Simulation summary

SnZrSe4, atomically thin sheet, -1.6% biaxial strain in its plane; PBE+SOC; near-Fermi-level density of states (DOS, window half-width ≈ 0.2 eV): 0.191 states/eV per atom
In3Sc4YN8 [Pm], +1% biaxial strain in the (001) plane; GGA-PBEsol; effective mass of electrons: 0.37 mₑ
BaSrMo2O6 [Fm-3m]; GGA-PBE (remark: doubtful: it includes the strain energy of another functional's geometry); ΔEf: -2.51 eV atom⁻¹
ordered Hg0.375Zn0.625S [P3m1], +3% biaxial strain in the (0001) plane; MACE-MPA-0 (machine-learned potential); volume: 23.5 Å3/atom
ZrS2, atomically thin sheet; DFT-LDA; lowest zone-centre optic mode frequency (negative when imaginary): 159.4 1/cm
Mg2Sr [I4/mmm]; PET-OMAD-S (machine-learned potential); ΔEf: -0.03 eV atom⁻¹; vs lab value: Mg2Sr (P63/mmc): formation enthalpy -21.4 kJ/mol, or -0.0738 eV per atom
WCrN2 [P-3m1], +2% uniaxial strain along [0001]; GGA-PBEsol (remark: doubtful); volume: 9.1 Å3/atom
InSc4YN6 [Cm]; GGA-PBEsol; hole conductivity effective mass (directional harmonic mean): 0.412 mₑ
SnCO4 [Cc]; GGA-PBE; B0: 43 GPa
Au3Pd [C2/m], +2.4% biaxial strain in the (100) plane; SevenNet-l3i5 (machine-learned potential); E_strained − E_unstrained: 8.051 meV atom⁻¹; avg. in-plane stress (+ = tension): 2.942 GPa
CrLaKO4 [Cmcm], Amm2 order with 78% unlike pairs; GGA-PBE; ΔEf: -2.36 eV atom⁻¹
Li7InO4 [C2/m]; HSE03; computed E_gap: 1.29 eV
SnZn4SiO8 [I-4]; MACE-MPA-0 (machine-learned potential); lowest zone-centre optic mode frequency (negative when imaginary): 79.67 1/cm
MnNaSb [P4/nmm]; GGA-PBE (remark: not the ground state); D_calc: 4.530 g/cm³; mean nearest-neighbor separation: 2.919 Å; length of lattice vector a: 4.424 Å; c: 7.480 Å; mean bond length between the Sb site and its 4 nearest neighbours: 2.743 Å; vs lab value: density 4.39 g/cm³ (Cu2Sb type, measured density), a = 4.478, c = 7.555 Å (neutron powder diffraction)
ordered In0.5Ga0.5N [Pmn21], +1% biaxial strain in the (001) plane; GGA-PBE; E_strained − E_unstrained: 2.420 meV atom⁻¹; avg. in-plane stress (+ = tension): 2.930 GPa
Al2LuLaO6 [P4/mmm]; SevenNet-0 (machine-learned potential); lowest zone-centre optic mode frequency (negative when imaginary): -111.9 1/cm